grossite (monocalcium dialuminate) by r²SCAN -> static k value 8.7; vs measured: static permittivity 8.45 (powder, microwave dielectric measurement)
rhombohedral bismuth iron oxide [R3c] by PBEsol+U -> max. k_t² 22.3 %, highest longitudinal piezoelectric charge constant 48.0 pC/N, maximum longitudinal piezoelectric stress coefficient 4.01 C/m², maximum effective transverse piezoelectric coefficient e31,f 3.61 C/m², largest g33 over all crystal orientations 82.3 mV m/N, highest thin-film figure of merit for energy harvesting (e31,f²/ε) 20.9 GPa